First-principles data

DFT (PBEsol) predicts that the (111) surface plane of awaruite (Ni$_{3}$Fe) (4.0 Å thick film) has a work function of 5.11 eV.
DFT (PBEsol) predicts that LiAg3 (Fmmm) has a density of states within about 0.4 eV of the Fermi level of 0.279 states/eV per atom.
DFT (PBE) gives a cubic PtBi$_{2}$(001) slab (13.7 Å thick film) a surface energy of 0.49 J/m2.
r2SCAN meta-GGA gives a neutral As monovacancy (VAs) in LiAuAsCl (No. 59) (periodic cell with 32 atoms) a density of states within about 0.4 eV of the Fermi level of 0.198 states/eV per atom.
DFT (PBEsol) predicts that Ta-site Hf (HfTa) in TaNbCo$_{6}$ (No. 123) (substitution level 1/4) has a density of states within about 0.4 eV of the Fermi level of 1.105 states/eV per atom.
PBE+D4 gives a Cd$_{2}$Hg$_{3}$Se$_{2}$Te$_{3}$(010) slab (No. 8) (4.6 Å thick film) an ionization potential of 5.27 eV.
LDA+U predicts that a freestanding sheet of Ti$_{2}$N$_{2}$FBr (No. 25) (1L nanosheet) (remark: doubtful) has an ionization potential of 6.33 eV.
r2SCAN meta-GGA predicts that a neutral Au monovacancy (VAu) in C1b AuMnSn (periodic cell with 24 atoms) has a density of states within about 0.4 eV of the Fermi level of 0.329 states/eV per atom, a spin polarisation near the Fermi level of 14.34 % and a largest spin moment on one atom of 4.255 μB.
rev-vdW-DF2 predicts that hexagonal MoTe$_{2}$ has a volume of 25.5 Å³/atom. Experiment gives it a volume of 24.96 Å³/atom (diffraction).
DFT (PBE) predicts that CuAl (Pm-3m) has a lattice constant a of 2.994 Å, a density of 5.600 g/cm³, a mean distance to the nearest neighbour of 2.593 Å and a mean distance from Cu to its 8 nearest neighbours of 2.593 Å. Experimentally, CuAl (η, C2/m) has a density of 5.31 g/cm³.
revPBE predicts that H-site F (FH) (6-fold site) in HfZrH$_{4}$ (No. 12) (6.25% F doping) has a density of states within about 0.4 eV of the Fermi level of 0.300 states/eV per atom.
DFT (PBEsol) gives a neutral Ge monovacancy (VGe) (site 3 of 3) in SiGe (No. 8) (32-site supercell, μ_Ge at the Ge-rich limit) a formation energy of 3.15 eV.
DFT (PBE) gives ZrTaC2 (R-3m) a lattice constant a of 3.236 Å and a lattice constant c of 15.94 Å.
PET-OMat-S (machine-learned potential) gives a SiGeO$_{4}$(100) slab (No. 113) (6.5 Å thick film) a surface energy of 0.87 J/m2.
SevenNet-l3i5 (machine-learned potential) gives a neutral Ni monovacancy (VNi) (next to 4 Ni, 4 Pd and 4 Pt) in FePtPd$_{2}$Ni$_{4}$ (No. 99) (32-atom simulation cell, with respect to the elemental phases) a formation energy of 1.02 eV.
SevenNet-l3i5+D3(BJ) (machine-learned potential) predicts that Mg3ZnO4 (Pm-3m) has a volume of 9.5 Å³/atom.